Simulation summary

With rSCAN, we obtain for In2Ga2P3As [R3m] (uniaxial strain ε = -1.5% along [0001]) an electron effective mass of 0.15 m_e. Calculations on Fe3Co2Mn [P-3m1] (+1.5% biaxial strain in the (0001) plane, other dimensions held) with PBEsol yield a mean distance to the nearest neighbour of 2.418 Å, a shortest distance from Co to its first shell of neighbours of 2.416 Å and a longest distance from Co to its first shell of neighbours of 2.454 Å. Calculations on CuAu-ordered InGaP2 (ε_biax = +2% in the (001) plane, all other strains zero) with GFN1-xTB (tight binding) yield an energy relative to the unstrained cell of 9.002 meV/atom and a mean in-plane stress, positive in tension of 2.867 GPa. Calculations on TiSiO4 [P2] with SevenNet-0+D3(BJ) (machine-learned potential) yield a volume of 15.8 Å³/atom. With PBEsol, we obtain for the lead zirconium oxide PbZrO3 [Amm2] (ε_biax = +1.6% in the (001) plane) an electron effective mass of 0.34 m_e. With HSE06, we obtain for GeSiO4 [Cmmm] a computed smallest direct gap of 4.675 eV. With PBE+D3(BJ), we obtain for Bi2Te3-type In2Te3 (ε_biax = +1.2% in the (0001) plane) a lattice constant a of 4.337 Å, a lattice constant c of 27.90 Å, a density of 6.712 g/cm³, a mean distance to the nearest neighbour of 2.964 Å, a shortest distance from Te to its first shell of neighbours of 2.920 Å and a longest distance from Te to its first shell of neighbours of 3.144 Å. As measured, In2Te3 (tetradymite type, R-3m) has a = 4.27, c = 29.65 Å (high-pressure phase). As measured, unstrained In2Te3 (sphalerite, F-43m) has a density of 5.8 g/cm³ (high-temperature form). Calculations on InGaPSb [R3m] with PW91 (remark: without LO-TO splitting) yield a highest zone-center phonon of 319 cm-1. Calculations on Li4SiGeO6 [Cm] (uniaxial strain ε = -1.2% along [001]) with vdW-DF2 yield a hole mass (harmonic mean over directions) of 2.683 m_e, an energy relative to the unstrained cell of 0.533 meV/atom and a uniaxial stress, positive in tension of -1.283 GPa. With PBEsol, we obtain for the hafnium zirconium chromium nitride HfZr2CrN4 [C2/m] (in the HfZr2TiN4 lattice) a density of states within about 0.2 eV of the Fermi level of 0.369 states/eV per atom, a spin polarisation near the Fermi level of -28.38 % and a largest spin moment on one atom of 1.464 μB. With MACE-MPA-0 (machine-learned potential), we obtain for the lithium iron nitride LiFeN [P63mc] (uniaxial strain ε = -1.5% along [0001]) (remark: doubtful: it relaxed to a cell whose proportions differ from the given one's by over 8%; without LO-TO splitting) a highest zone-center phonon of 440 cm-1. Calculations on the lithium bismuth selenide LiBiSe2 [P4mm] with PBE yield a density of 6.045 g/cm³, a mean distance to the nearest neighbour of 2.689 Å, a lattice constant a of 4.132 Å, a lattice constant c of 6.015 Å and a mean distance from the Bi site to its 5 nearest neighbours of 2.897 Å. Calculations on TaWS2Se2 [P-6m2] with LDA yield a formation energy of -0.89 eV/atom. With PBEsol, we obtain for H2HgSiO4 [Pmc21] a volume of 8.9 Å³/atom. Calculations on SiC [Pmma] with PBEsol (remark: without LO-TO splitting) yield a highest zone-center phonon of 1017 cm-1. Measurements on SiC (3-layer polytype, F-43m) find a highest zone-centre phonon of 795 cm⁻¹ (Raman). Calculations on hexagonal NiS with PBEsol yield a density of states within about 0.2 eV of the Fermi level of 0.612 states/eV per atom and a mean Fermi velocity of 3.641 10⁵ m/s. With HSE06, we obtain for Sc3In2N5 [I4/mmm] a computed band gap of 1.38 eV. With r2SCAN, we obtain for the calcium zinc oxide CaZn3O4 [Amm2] an electron effective mass of 0.26 m_e. Calculations on Al2PSb [P3m1] (uniaxial strain ∥ [11-20]: -3%, transverse dimensions constant) with PBEsol (remark: without LO-TO splitting) yield a highest zone-center phonon of 424 cm-1. Calculations on the lead zirconium titanium oxide Pb2ZrTiO6 [Pmm2] with mBJ yield an electron effective mass of 1.55 m_e. With HSE06@PBE, we obtain for double perovskite Ba2YBiO6 [Fm-3m] a computed band gap of 3.96 eV. Calculations on the indium aluminum antimonide InAlSb2 [P3m1] with MACE-MPA-0 (machine-learned potential) yield a volume of 32.9 Å³/atom. Calculations on hexagonal InN (ε_biax = +0.5% in the (0001) plane) with PBE0 yield a computed smallest direct gap of 1.415 eV. In the lab, unstrained InN (wurtzite, P63mc) shows a band gap of 0.69 eV (298 K). Calculations on In5N3As2 [I-4m2] with SCAN yield a density of states within about 0.2 eV of the Fermi level of 0.093 states/eV per atom.